{"compound": "CoPd5", "space_group": "Cmmm", "system": "at 5 GPa", "method": "DFT-r2SCAN", "maximum atom-resolved spin moment [Bohr magnetons]": 2.325}
{"compound": "cerium bromide (CeBr3)", "space_group": "No. 176", "method": "DFT-HSE06", "maximum atom-resolved spin moment [Bohr magnetons]": 0.982}
{"compound": "EuAu", "space_group": "No. 63", "method": "PBEsol+SOC", "maximum atom-resolved spin moment [Bohr magnetons]": 6.520, "magnitude of the largest atomic orbital magnetic moment [Bohr magnetons]": 0.408}
{"compound": "Ti3Ru", "space_group": "No. 225", "method": "DFT-r2SCAN", "remark": "doubtful", "maximum atom-resolved spin moment [Bohr magnetons]": 1.237}
{"compound": "Cs2InCrBr6", "space_group": "No. 225", "method": "r²SCAN50", "remark": "not the ground state", "maximum atom-resolved spin moment [Bohr magnetons]": 3.159}
{"compound": "ReTe2Cl12", "space_group": "No. 2", "system": "uniaxial strain ε = +2.4% along [001]", "method": "DFT (LDA)", "maximum atom-resolved spin moment [Bohr magnetons]": 1.955}
{"compound": "NaAgRuCl6", "space_group": "No. 149", "method": "DFT-r2SCAN", "maximum atom-resolved spin moment [Bohr magnetons]": 1.295}
{"compound": "potassium hexafluororhenate(IV) (K2ReF6)", "space_group": "No. 164", "method": "OFR2", "maximum atom-resolved spin moment [Bohr magnetons]": 2.495}
{"compound": "AcFeO6Br", "space_group": "No. 149", "system": "in the unit cell of AcFeO6I", "method": "HSE12", "remark": "doubtful", "maximum atom-resolved spin moment [Bohr magnetons]": 2.133}
{"compound": "BaLaMnO4", "space_group": "No. 107", "method": "DFT-HSE06", "maximum atom-resolved spin moment [Bohr magnetons]": 3.765}
{"compound": "cubic Mn3B7O13Br", "system": "uud state", "method": "DFT (LDA)", "maximum atom-resolved spin moment [Bohr magnetons]": 4.567, "energy difference ΔE with respect to the FM-initialised solution [meV per Mn atom]": -2.718}
{"compound": "KTlInTiCl6", "space_group": "No. 146", "system": "+1% isotropic strain within the (11-20) plane", "method": "DFT-HSE06", "maximum atom-resolved spin moment [Bohr magnetons]": 0.878, "E_strain [meV/atom]": -0.513, "average in-plane stress (tensile positive) [GPa]": 0.162}
{"compound": "C6H15Cl3CuN2O", "space_group": "No. 33", "system": "at a pressure of 1.5 GPa", "method": "HSE06+D3(BJ)", "maximum atom-resolved spin moment [Bohr magnetons]": 0.688}
{"compound": "nickel orthosilicate spinel", "observed": "Ni2SiO4 (Pnma): ordered moment = 2.03 μB (for Ni, 2 K, neutron powder diffraction)", "method": "PBEsol+U", "maximum atom-resolved spin moment [Bohr magnetons]": 1.671}
{"compound": "V2Pt6B", "space_group": "Fm-3m", "method": "DFT-r2SCAN", "maximum atom-resolved spin moment [Bohr magnetons]": 2.259, "ν (Hill average)": 0.407, "polycrystalline longitudinal elastic wave velocity vl [km s⁻¹]": 4.333, "polycrystalline shear wave velocity [km s⁻¹]": 1.714, "elastic Debye temperature θD [K]": 236.9}
{"compound": "cubic perovskite lanthanum manganite", "observed": "LaMnO3 (orthorhombic, Pnma): ordered moment = 3.87 μB (for Mn)", "method": "DFT-HSE06", "maximum atom-resolved spin moment [Bohr magnetons]": 3.848}